Computed values

In experiments on HfSe2 (P-3m1), the smallest direct gap is 2.02 eV (1T, reflectivity). Within r²SCAN+rVV10, CdI2-type HfSe$_{2}$ is found to have a computed minimum direct band gap of 1.720 eV.